| Formula | Space group | Case | Functional | Remark | Result | measured |
|---|---|---|---|---|---|---|
| InGaS2 | - | sheet | r2SCAN | doubtful | CBM depth below vacuum 4.41 eV | - |
| MoNi4 | I4/m | +1% biaxial strain in the (001) plane | PBE | - | volume per atom 11.8 A^3/atom | unstrained MoNi4 (I4/m): volume 11.66 Å³/atom (diffraction) |
| In4V2O7 | P-3m1 | - | PBE | - | direction-averaged hole mass mh (harmonic mean) 0.274 m0; Voigt–Reuss–Hill shear modulus 9.01 GPa; Hill-averaged Young's modulus 24.68 GPa; C11 51.66 GPa; C12 37.11 GPa | - |
| LiSbO2 | P4mm | -1.6% uniaxial strain along [110] | HSE06@PBE | doubtful: the step to a band edge, which was taken from another method's bands, may not hold here | computed energy band gap 2.16 eV | - |
| MoZrHf2N4 | #187 | P-6m2 ordering, 14% unlike pairs | PET-OMAD-S (machine-learned potential) | - | polycrystalline transverse sound velocity 3.422 km s⁻¹; θD from elastic constants 505.1 K | - |
| HfAl2CaO6 | #44 | under 4 GPa pressure | PBE | - | a 5.226 Å; b 7.418 Å; c-axis length 5.144 Å; crystallographic density Dx 6.136 g/cm3; mean nearest-neighbour distance 1.938 Å; smallest first-neighbour distance of calcium 2.189 Å | - |
| Pd7Mn3Ba2O14 | #12 | - | PBE+U | - | a 10.61 Å; b 6.306 Å; c-axis length 10.87 Å; angle between the a and c axes of the conventional cell 91.10 degrees | - |
| NiPdPtFe | #10 | uniaxial strain ε = +1.5% along [100] | PBE | - | volume per atom 13.7 A^3/atom | - |
| magnesium germanium nitride (MgGeN2) | #156 | - | GW (G0W0@PBE) | - | computed energy band gap 1.30 eV | MgGeN2 (Pna21): band gap 4.28 eV (film, optical transmittance) |
| SnZrBa2O6 | #123 | - | PBE | doubtful | direction-averaged hole mass mh (harmonic mean) 1.189 m0 | - |
| TiBaCs2S4 | #164 | - | PBE | - | volume per atom 30.3 A^3/atom | - |
| clinopyroxene magnesium metagermanate | - | under 1.5 GPa pressure | PBE | - | computed energy band gap 2.46 eV | MgGeO3 (Pbca) at ambient pressure: optical gap 5.68 eV (polycrystal, 295 K, diffuse reflectance) |
| Cu3GaO3 | R32 | - | PBEsol | - | crystallographic density Dx 6.427 g/cm3; mean nearest-neighbour distance 1.867 Å; a 9.872 Å; c-axis length 2.832 Å; average Cu-site bond length (2 nearest neighbors) 1.984 Å | - |
| Al2SeS | #187 | - | PET-OMat-S+D3(BJ) (machine-learned potential) | - | C44 9.47 GPa; Poisson's ratio νH in the Hill approximation 0.253 | - |
| SnTiS3Se | - | 2D form, +2% in-plane biaxial strain | LDA | - | mean nearest-neighbour distance 2.468 Å; thickness between the outermost atoms 2.969 Å; smallest first-neighbour distance of sulfur 2.385 Å; longest S–neighbour distance in the first coordination sphere 2.684 Å | - |
| rock-salt NbC | Fm-3m | +1.6% biaxial strain in the (001) plane, other dimensions held | MEAM (force field) | - | lowest zone-centre optic mode frequency (negative when imaginary) 512.4 cm-1 | - |
| GaB2N2P | P3m1 | - | PBEsol | doubtful | average high-frequency dielectric constant 7.172; n∞ (orientational average) 2.678 | - |
| Nb2W3 | Fmmm | - | PET-MAD-S 1.6 (machine-learned potential) | - | enthalpy of formation -0.04 eV per atom | - |
| Nb4AsP3 | #25 | - | r2SCAN | - | a 3.357 Å; b 3.374 Å; c-axis length 11.54 Å; crystallographic density Dx 6.856 g/cm3; mean nearest-neighbour distance 2.547 Å; smallest first-neighbour distance of niobium 2.530 Å | - |
| GeSiAs2O | Cc | -3.6% biaxial strain in the (100) plane | HSE06@PBE | doubtful: the step to a band edge, which was taken from another method's bands, may not hold here | computed energy band gap 1.09 eV | - |
| Al2PAs | #115 | - | r2SCAN | - | computed direct band gap 1.807 eV | - |
| ZrPbN2 | #129 | - | PBEsol | - | direction-averaged hole mass mh (harmonic mean) 0.232 m0 | - |
| ZnCu5O6 | #164 | - | PBE | doubtful: it includes the strain energy of another functional's geometry | enthalpy of formation -0.56 eV per atom | - |
| ZrCr3CN3 | #156 | - | PBE | - | DOS within ~0.2 eV of EF 0.628 states/eV per atom; spin polarization around the Fermi energy -18.01 %; maximum atom-resolved spin moment 0.400 Bohr magnetons | - |
| PbAs2S4 | #62 | under 4 GPa pressure | LDA | - | direction-averaged hole mass mh (harmonic mean) 0.615 m0 | - |
| CdSnO2 | #8 | same cell size and shape as SnGeO2 | rev-vdW-DF2 | - | computed energy band gap 0.79 eV | - |
| BaCsI3 | #221 | - | SevenNet-0+D3(BJ) (machine-learned potential) | - | enthalpy of formation -1.93 eV per atom | - |
| AlIn4P5 | #44 | under 2 GPa pressure | PBE | - | longest P–neighbour distance in the first coordination sphere 2.559 Å; change in cell volume -2.854 % | - |
| SnGeN2 | Ima2 | +1.5% biaxial strain in the (010) plane | PET-OMat-S (machine-learned potential) | - | E(ε) − E(0) 4.290 meV per atom; mean biaxial stress (tension positive) 3.160 GPa | - |
| ZnHg2Cd2Te5 | #160 | (0001) biaxial strain, ε = +0.75% | MACE-MPA-0 (machine-learned potential) | - | E(ε) − E(0) 0.844 meV per atom; mean biaxial stress (tension positive) 0.504 GPa | - |
| CaAl2Si2-type BaCd2As2 | P-3m1 | - | PBEsol | - | volume per atom 26.6 A^3/atom | - |
| Heusler MnCo2Ti | #225 | - | optB88-vdW | - | computed energy band gap 0.00 eV | - |